First-principles data

crystal & space group & system & experimental value & method & remark & highest optical phonon frequency at Γ [cm⁻¹] \\
\hline
PbHgSe2 & - & sheet, -1.5% biaxial strain in its plane & - & DFT (PBEsol) & without LO-TO splitting & 175 \\
tetragonal BaHgAsF & P4/nmm & - & - & SevenNet-l3i5+D3(BJ) (machine-learned potential) & without LO-TO splitting & 235 \\
monoclinic WSiC$_2$ & Pm & - & - & SevenNet-l3i5 (machine-learned potential) & without LO-TO splitting & 903 \\
wurtzite MgO & P63mc & +3.6% shear strain between [1-100] and [0001] & unstrained MgO (rocksalt, Fm-3m): highest zone-centre phonon 396 cm⁻¹ (single crystal, 300 K, infrared spectroscopic ellipsometry) & DFT (PBE) & without LO-TO splitting & 523 \\
orthorhombic SnZn$_4$O$_5$ & Imm2 & - & - & MACE-MPA-0 (machine-learned potential) & without LO-TO splitting & 474 \\
monoclinic YIn$_2$N$_3$ & C2/c & - & - & PET-OMat-S (machine-learned potential) & without LO-TO splitting & 553 \\
rhombohedral InGa$_4$AlP$_6$ & R3 & +2% biaxial strain in the (0001) plane, other dimensions held & - & DFT (PBEsol) & without LO-TO splitting & 410 \\
PtNi3SiGe3 & Pm & - & - & MACE-MPA-0 (machine-learned potential) & without LO-TO splitting & 293 \\
cubic Au$_2$Bi & Fd-3m & at 1.5 GPa & - & PET-OMAD-S (machine-learned potential) & without LO-TO splitting & 194 \\
hexagonal SrFI & P6$_3$/mmc & - & - & SevenNet-l3i5 (machine-learned potential) & without LO-TO splitting & 235 \\
monoclinic ordered AgSbS$_{1.5}$Te$_{1.5}$ & Cm & - & - & MACE-MPA-0 (machine-learned potential) & doubtful: it relaxed to a cell whose proportions differ from the given one's by over 8%; without LO-TO splitting & 330 \\
rhombohedral KNbO3 & R3m & -1.6% uniaxial strain along [11-20] & unstrained KNbO3 (R3m): highest zone-centre phonon 600 cm⁻¹ (A1(TO) frequency) & PET-OMAD-S (machine-learned potential) & without LO-TO splitting & 577 \\
rhombohedral antimony & R-3m & +1.5% uniaxial strain along [0001], other dimensions held & unstrained Sb (rhombohedral beta-phase (grey arsenic type), R-3m): highest zone-centre phonon 149.2 cm⁻¹ (Raman spectroscopy) & DFT (PBE) & without LO-TO splitting & 148 \\
Si2GeSn & P-4m2 & -2.4% biaxial strain in the (001) plane & - & DFT-LDA & without LO-TO splitting & 389 \\
hexagonal ordered W$_{0.5}$Mo$_{0.5}$SSe & P-6m2 & +1% biaxial strain in the (0001) plane, other dimensions held & - & GFN1-xTB (tight binding) & doubtful: it relaxed to a cell whose proportions differ from the given one's by over 8%; without LO-TO splitting & 392 \\
orthorhombic Na$_2$PtO$_2$ & Immm & +1.2% biaxial strain in the (001) plane & - & DFT-LDA & without LO-TO splitting & 563 \\
rhombohedral Ta$_4$VC$_5$ & R-3m & - & - & PET-OMat-S (machine-learned potential) & without LO-TO splitting & 646 \\
KInOSe & Pmm2 & - & - & MACE-MPA-0 (machine-learned potential) & without LO-TO splitting & 370 \\
β-cobalt aluminide & - & at 3 GPa & - & MEAM (force field) & without LO-TO splitting & 307 \\
H2FeO2 & - & sheet, +0.5% biaxial strain in its plane & - & DFT (r2SCAN) & without LO-TO splitting & 3851 \\
CoNi3Si8 & Pmmm & -1% biaxial strain in the (001) plane & - & DFT (PBE) & without LO-TO splitting & 428 \\
Ba2ZrPbO6 & P4/mmm & - & - & DFT-LDA & without LO-TO splitting & 725 \\
tetragonal Pb$_2$BiTaO$_6$ & P4/mmm & - & - & SevenNet-0 (machine-learned potential) & without LO-TO splitting & 762 \\
cubic NiIn$_2$ & Fm-3m & - & - & DFT-LDA & without LO-TO splitting & 191 \\
hexagonal ordered In$_{0.5}$Ga$_{0.5}$S$_{0.5}$Se$_{0.5}$ & P-6m2 & -1.5% biaxial strain in the (0001) plane & - & PET-OMAD-S+D3(BJ) (machine-learned potential) & without LO-TO splitting & 334 \\
tetragonal ordered TiVGe$_{0.5}$Si$_{0.5}$ & P4mm & - & - & PET-OMat-S (machine-learned potential) & without LO-TO splitting & 379 \\
cubic zirconium nitride & - & +2% biaxial strain in the (001) plane, other dimensions held & - & DFT (PBEsol) & without LO-TO splitting & 495 \\
antiperovskite Ca3SnO & Pm-3m & +2.25% uniaxial strain along [001] & - & DFT-LDA & without LO-TO splitting & 334 \\
hexagonal Cr$_6$CoCu & P-6m2 & - & - & MACE-MPA-0 (machine-learned potential) & without LO-TO splitting & 223 \\
MoSTe & R3m & -2.4% biaxial strain in the (0001) plane, other dimensions held & - & r²SCAN+D3(BJ) & without LO-TO splitting & 429 \\
AlNO4 & P3121 & - & - & SevenNet-0 (machine-learned potential) & without LO-TO splitting & 990 \\
tetragonal lead zirconate & P4mm & -2.25% biaxial strain in the (001) plane, other dimensions held & - & DFT (PBE) & without LO-TO splitting & 578 \\